Simulation summary

- antifluorite dimagnesium germanide, neutral Ge vacancy, Mg-rich limit, 24-atom supercell: DFT (PBEsol) (remark: doubtful) defect formation energy 1.50 eV
- TaSi2 (P3112), Hf substituting for Ta, 1 in 9: DFT (r2SCAN) DOS near EF (about ±0.4 eV) 0.266 states/eV per atom
- W2Mo (010) surface (Fmmm), d_slab = 6.7 Å: DFT (PBE) calculated bandgap energy 0.00 eV
- sodium hydride (001) surface (Fm-3m), d_slab = 7.2 Å: HSE06@PBE electron affinity 0.81 eV
- hexagonal diamond Si (P63/mmc): PBE0@PBE calculated bandgap energy 1.54 eV; vs experiment: band gap = 1.2 eV (4-layer polytype, optical transmission)
- Ga2SbBi (R3m): DFT (PBE) lattice parameter along the a axis 4.475 Å, cell parameter along the c axis 21.95 Å, calculated density 6.151 g cm⁻³, mean nearest-neighbour distance 2.719 Å, minimum interatomic distance 2.696 Å
- FeCo2 (0001) surface (P-3m1), d_slab = 18.5 Å: DFT (PBEsol) (remark: doubtful: it includes the strain energy of another functional's geometry) specific surface energy 2.88 J/m2
- CoTiO3 (R-3): LDA+U magnetic moment 0.60 μB per atom
- La2Ni2In (P4/mbm): DFT (LDA) DOS near EF (about ±0.2 eV) 0.673 states/eV per atom
- Ge2Sb2Se5 (Cm): MACE-MPA-0 (machine-learned potential) ΔHf -0.21 eV atom⁻¹
- AuCuSnBi (11-20) surface (P3m1), d_slab = 8.9 Å: PET-OMat-S (machine-learned potential) specific surface energy 0.53 J/m2
- copper indium selenophosphate (P-31c), freestanding sheet, layer count 2: PET-OMat-S+D3(BJ) (machine-learned potential) cleaving energy 0.28 J/m2
- Li2SrGeS4 (I-42m): DFT (LDA) ΔHf -1.38 eV atom⁻¹
- WMoS2Se2 (P3m1), neutral W vacancy, supercell of 24 atoms: DFT (LDA) total magnetic moment per cell 0.007 μ_B, maximum site-projected spin moment 0.001 μ_B
- B2 TiFe (110) surface, d_slab = 8.2 Å: DFT (PBEsol) electron work function 4.61 eV
- PdCoOSe (R3m): DFT (PBE) lattice parameter along the a axis 3.172 Å, cell parameter along the c axis 19.95 Å, calculated density 7.460 g cm⁻³, mean nearest-neighbour distance 2.080 Å, minimum interatomic distance 2.001 Å
- Mg2CdZn3O6 (Cm), Li substituting for Mg (site 2 of 2), substituted fraction x = 1/6: DFT (r2SCAN) lattice parameter along the a axis 11.95 Å, lattice parameter b 3.287 Å, cell parameter along the c axis 7.804 Å, average distance from the dopant site to its 4 nearest neighbors 1.981 Å, relative variation of the volume per atom -0.914 %
- Cd2HgS3 (P3m1), neutral S vacancy (site 1 of 6), 36-atom cell, from the pure elements: PBE+D4 (remark: doubtful: it includes the strain energy of another functional's geometry) defect formation energy 1.21 eV
- Cs2PtI6 (Fm-3m), Te substituting for I, 16.7% Te: hybrid DFT (HSE06) calculated HOMO-LUMO gap 0.000 eV, total magnetic moment per cell 1 μ_B, maximum site-projected spin moment 0.494 μ_B
- berlinite-type gallium orthophosphate: DFT (r2SCAN) conduction-band effective mass 0.50 m_e
- WC-type NbN (P-6m2): DFT (PBE) atomic volume 10.9 Å³/atom; vs experiment: volume = 10.44 Å³/atom (diffraction)
- Ga2AlP3 (Imm2): DFT (PBE) atomic volume 20.9 Å³/atom
- ZrTi3 (P63/mmc), (0001) surface, 4.7 Å film: DFT (PBEsol) electron work function 3.86 eV
- K2TaNbO6 (I4mm): hybrid DFT (HSE06) (remark: doubtful: it includes the strain energy of another functional's geometry) energy relative to the composition-weighted average of KNbO3 and KTaO3 in their P4mm forms 3.227 meV atom⁻¹
- hexagonal vanadium diboride, neutral interstitial N, supercell of 24 atoms: DFT (PBE) DOS near EF (about ±0.4 eV) 0.400 states/eV per atom
- PbAs2O6 (11-20) surface (P-31m), d_slab = 5.0 Å: hybrid DFT (HSE06) electron affinity 3.09 eV
- Bi2ScAlO6 (I4/m): DFT (PBEsol) lattice parameter along the a axis 5.468 Å, cell parameter along the c axis 7.844 Å, calculated density 8.295 g cm⁻³, mean nearest-neighbour distance 2.019 Å, avg. distance from Bi to its 8 NNs 2.588 Å
- NiTeSe (11-20) surface (P3m1), d_slab = 3.7 Å: PET-OMat-S (machine-learned potential) specific surface energy 0.35 J/m2
- BaSrPt2As2 (P-3m1), neutral Pt vacancy, supercell of 24 atoms: DFT (LDA) (remark: doubtful) DOS near EF (about ±0.4 eV) 0.511 states/eV per atom
- Ga2NAs (R3m): DFT (PBEsol) DOS near EF (about ±0.4 eV) 0.198 states/eV per atom
- CaC2-type barium dioxide: DFT (PBEsol) lattice parameter along the a axis 3.791 Å; vs experiment: a = 5.384 Å (CaC2 type, larger face-centred tetragonal cell)
- Pt2Si3 (0001) surface (P6_3/mmc), d_slab = 12.0 Å: rSCAN (remark: doubtful: it includes the strain energy of another functional's geometry) specific surface energy 1.22 J/m2